MgPbSSe (R3m) by SevenNet-0 (machine-learned potential) => formation energy from the elements -0.90 eV/atom
monoclinic GeSi3O8 (P2/m), -1.2% uniaxial strain along [100] by rev-vdW-DF2 => volume 8.3 A^3/atom
tetragonal Sc3In2N5 (I4/mmm) by r2SCAN+D3(BJ) (remark: without LO-TO splitting) => maximum zone-center phonon frequency (no LO-TO splitting) 647 cm^-1
hexagonal TaWMoP3 (P-6) by PBE => DOS within ~0.2 eV of EF 0.322 states/eV per atom
CaCu5-type YCo5 by PBEsol => volume 13.2 A^3/atom [experimental value: volume 14.06 Å³/atom (diffraction)]
rhombohedral MoSn3S8 (R-3m), -1.2% biaxial strain in the (11-20) plane by MACE-MPA-0 (machine-learned potential) => E_strained − E_unstrained 1.649 meV atom⁻¹, mean in-plane stress σ∥ (positive = tensile) -0.975 GPa
tetragonal Ti8N5 (P-4m2), +1.5% biaxial strain in the (100) plane by PBEsol => volume 11.5 A^3/atom
rhombohedral AuPd4 (R-3m), on the lattice of AuAg4 by PBE => DOS within ~0.2 eV of EF 1.949 states/eV per atom
tetragonal RbGaCuN2 (P-4m2), +3% uniaxial strain along [001] by LDA => DOS within ~0.2 eV of EF 0.799 states/eV per atom, E_strained − E_unstrained 3.296 meV atom⁻¹
rock-salt TiC (Fm-3m), at 7.5 GPa by AM05 (remark: without LO-TO splitting) => maximum zone-center phonon frequency (no LO-TO splitting) 571 cm^-1
trigonal MoZrCrN3 (P3m1), on the lattice of HfZrCrN3 by PBE => ⟨dNN⟩ 2.158 Å, average distance from the Mo site to its 6 nearest neighbors 2.241 Å
rhombohedral FeNi (R-3m) by revTPSS => DOS within ~0.2 eV of EF 0.924 states/eV per atom, average Fermi velocity 3.459 10⁵ m/s, spin polarization P close to the Fermi level -65.96 %, maximum atom-resolved spin moment 2.623 Bohr magnetons [experimental value: Fe0.5Ni0.5 (alloy, Fm-3m): ordered moment 2.6 μB (for Fe, neutron diffraction and magnetometry)]